Simulation summary

## hcp Co, -0.8% biaxial strain in the (0001) plane
GGA-PBE results
net magnetic moment: 1.58 μB/atom
experimental value: unstrained Co (P63/mmc): saturation moment per atom = 1.715 μB (single crystal, Magnetic balance from -183 degC up)

## Ni$_{4}$Re (I4/m)
r²SCAN results
remark: doubtful: it includes the strain energy of another functional's geometry
formation energy: -0.02 eV/atom

## SnTiO2Se (Pmm2)
vdW-DF-cx results
calculated band gap: 0.00 eV

## F$_{2}$HNa (R$\bar{3}$m), -3.6% uniaxial strain along [0001]
MACE-MPA-0 (machine-learned potential) results
energy relative to the unstrained cell: 3.905 meV/atom
uniaxial stress, positive in tension: -2.545 GPa

## CoGePtSi (Pm)
WC results
density of states within about 0.2 eV of the Fermi level: 0.240 states/eV per atom

## W
GGA-PBE results
volume: 16.2 Å³/atom
experimental value: volume = 15.85 Å³/atom (diffraction)

## CuKS$_{3}$Zr (Cmcm), +2% biaxial strain in the (100) plane, other dimensions held
GGA-PBE results
energy relative to the unstrained cell: 5.155 meV/atom
mean in-plane stress, positive in tension: 1.905 GPa

## wurtzite ClCu (P6$_{3}$mc), +1.5% biaxial strain in the (0001) plane
GGA-PBEsol results
energy relative to the unstrained cell: 1.657 meV/atom
mean in-plane stress, positive in tension: 1.069 GPa

## TiReSe4 (P-6m2, no. 187)
GGA-PBE results
net magnetic moment: 0.08 μB/atom

## AlNi$_{6}$Pd (P4/mmm)
GGA-PBEsol results
density of states within about 0.2 eV of the Fermi level: 1.292 states/eV per atom
spin polarisation near the Fermi level: -58.04 %
largest spin moment on one atom: 0.502 μB

## AlIn$_{2}$N$_{3}$ (Immm)
optB88-vdW results
volume: 11.8 Å³/atom

## MoS$_{2}$Te$_{6}$W$_{3}$ (Pm), -3.6% uniaxial strain along [100]
rev-vdW-DF2 results
volume: 24.1 Å³/atom

## NbSe$_{8}$TaW$_{2}$ (P$\bar{6}$m2), -0.5% uniaxial strain along [11-20]
PBE+D3(BJ) results
density of states within about 0.4 eV of the Fermi level: 0.377 states/eV per atom
energy relative to the unstrained cell: 0.303 meV/atom
uniaxial stress, positive in tension: -0.828 GPa

## MgNiO$_{2}$ (C2/m)
MACE-MPA-0 (machine-learned potential) results
remark: not the ground state
volume: 9.7 Å³/atom

## Al$_{3}$RuTi$_{2}$ (I$\bar{4}$m2), +2.4% biaxial strain in the (001) plane
LDA results
density of states within about 0.4 eV of the Fermi level: 0.584 states/eV per atom

## CdSiAs2 (P3m1), at 3 GPa
GGA-PBEsol results
density of states within about 0.2 eV of the Fermi level: 0.346 states/eV per atom
mean Fermi velocity: 4.528 10⁵ m/s